Calculated properties

With PET-OMat-S (machine-learned potential), we obtain for trigonal Ti2Ni2Cu2Al9 (P3m1, No. 156) (+3.38% [0001]/[11-20] shear strain) an elastic strain energy of 3.166 meV atom⁻¹ and a shear stress of 1.953 GPa. With vdW-DF-cx, we obtain for calcite-type ScBO3 an atomic volume of 10.0 Å^3/atom. Measurements on it find a volume of 9.93 Å³/atom (diffraction). With PBEsol, we obtain for tetragonal PbTiO3 (P4mm, No. 99) an atomic volume of 12.7 Å^3/atom. In experiments on it, the volume is 12.68 Å³/atom (298 K, diffraction). With PBEsol, we obtain for SrHfO3 (Pnma) an atomic volume of 13.5 Å^3/atom. Calculations on Gd4IrIn (F-43m) with PBE+U yield a unit-cell edge length a of 13.87 Å. Calculations on tetragonal Hf4Zr3C3N4 (I4mm, No. 107) with LDA (remark: doubtful: it includes the strain energy of another functional's geometry) yield a formation energy from the elements of -1.70 eV/atom. With PBEsol, we obtain for tetragonal InNaO (P4/mmm, No. 123) (biaxially strained by +2.4% in the (001) plane, cell otherwise fixed) an average distance from each atom to its closest neighbor of 2.285 Å, a shortest O nearest-neighbour distance of 2.216 Å and a longest O–X distance (X = first-shell neighbor) of 2.424 Å. With GFN1-xTB (tight binding), we obtain for Pb4SSeTe2 (Pmm2) (+0.8% biaxial strain in the (001) plane) an atomic volume of 27.5 Å^3/atom. With PBEsol, we obtain for hexagonal Ga2AlN3 (P63mc, No. 186) a formation energy from the elements of -0.92 eV/atom. Calculations on SiSn (Pmm2) with PBEsol yield a formation energy from the elements of 0.15 eV/atom. Calculations on tetragonal La2WO6 (I-42m, No. 121) ((001) plane strained biaxially by +2%) with HSE06@PBE yield a calculated minimum vertical band gap of 6.055 eV. With r2SCAN, we obtain for orthorhombic Sc4YN5 (Immm, No. 71) a calculated minimum vertical band gap of 0.890 eV. Calculations on WZr4C5 (R-3m) with r2SCAN yield an atomic volume of 12.4 Å^3/atom. With r2SCAN, we obtain for LaRu2P2 (I4/mmm) (-2.4% biaxial strain in the (110) plane) a relative change in the (110) interplanar spacing of 1.046 %. With PET-OMat-S (machine-learned potential), we obtain for Cd5SSe2Te2 (R3m) a formation energy from the elements of -0.39 eV/atom. With rev-vdW-DF2, we obtain for orthorhombic NiMgN2Cl2 (Amm2, No. 38) an atomic volume of 15.7 Å^3/atom. With PW91, we obtain for Nb (Im-3m) a N(E) within ~0.2 eV of EF of 1.504 states/eV per atom, an average vF of 5.663 10⁵ m/s, a ħω_p (directional average) of 9.411 eV and a ρ0λ averaged over transport directions of 3.835 10⁻¹⁶ Ω m². Experiment gives it a plasma energy of 7.21 eV (from infrared Drude fit, optical) and a product of resistivity and mean free path of 3.7 10⁻¹⁶ Ω m² (the empirical constant of Goodman and Kuhn). With PBE, we obtain for hexagonal Mn6IrPd (P-6m2, No. 187) (ε_[0001] = -1.6%, uniaxial) a unit-cell edge length a of 5.219 Å, a c-axis lattice parameter of 3.965 Å, a theoretical density of 11.15 g/cm3, an average distance from each atom to its closest neighbor of 2.427 Å, a shortest Ir nearest-neighbour distance of 2.571 Å and a longest Ir–X distance (X = first-shell neighbor) of 2.613 Å. With rev-vdW-DF2, we obtain for Zr4SSeTe6 (Pm) a formation energy from the elements of -0.94 eV/atom. Calculations on AgCrHfS4 (P2/m) (-0.8% uniaxial strain along [100]) with PBEsol yield a net magnetization of 0.43 μ_B/atom. With GW (G₀W₀@PBEsol), we obtain for rhombohedral Mg2HfGeO6 (R3, No. 146) a calculated minimum vertical band gap of 5.768 eV. Calculations on Cu (Fd-3m) with PBE yield a theoretical density of 8.338 g/cm3, an average distance from each atom to its closest neighbor of 2.513 Å, a unit-cell edge length a of 6.722 Å and a mean radius of the first coordination shell around the copper site of 2.629 Å. In experiments on Cu (Fm-3m), the density is 8900 kg/m³ (300 K). With PET-OMat-S (machine-learned potential), we obtain for Sn3Ge3N8 (Pm) (-2.25% biaxial strain in the (001) plane, other dimensions held) an elastic strain energy of 9.855 meV atom⁻¹ and a ⟨σ∥⟩ (tension positive) of -5.088 GPa. With PBE, we obtain for Sc5Al2N7 (C2/m) (-1.5% biaxial strain in the (001) plane, other dimensions held) a calculated minimum vertical band gap of 1.229 eV. Calculations on tetragonal TaAs (I41md, No. 109) with CHGNet 0.3.0 (machine-learned potential) yield an atomic volume of 17.6 Å^3/atom. With MACE-MPA-0 (machine-learned potential), we obtain for rhombohedral ordered In0.5GaAl0.5O3 (R3, No. 146) (ε_[0001] = -3%, uniaxial) an elastic strain energy of 7.106 meV atom⁻¹ and a uniaxial stress (+ tensile, − compressive) of -7.285 GPa. Calculations on Pd3Ni4Ge4Si (I4mm) with WC yield a N(E) within ~0.4 eV of EF of 0.422 states/eV per atom. With PET-OMat-S (machine-learned potential), we obtain for BiCuCoSn (P3m1) an atomic volume of 19.2 Å^3/atom. With PBE+D3(BJ), we obtain for trigonal ordered WSe1.5Te0.5 (P3m1, No. 156) ((0001) plane strained biaxially by -1%) an atomic volume of 20.6 Å^3/atom. Calculations on wolframite NiWO4 (+1.5% [001] uniaxial strain, lateral dimensions fixed) with PBEsol (remark: doubtful) yield a harmonic average of the effective mass of holes over crystal directions of 2.341 m₀. Calculations on monoclinic ordered Zr0.5Ti0.5O2 (P2/c, No. 13) ((001) plane strained biaxially by -1.2%) with rigid-ion Morse (force field) yield an elastic strain energy of 4.130 meV atom⁻¹ and a ⟨σ∥⟩ (tension positive) of -4.313 GPa. With LDA, we obtain for hexagonal LiNi6P4 (P-6m2, No. 187) a N(E) within ~0.4 eV of EF of 0.485 states/eV per atom.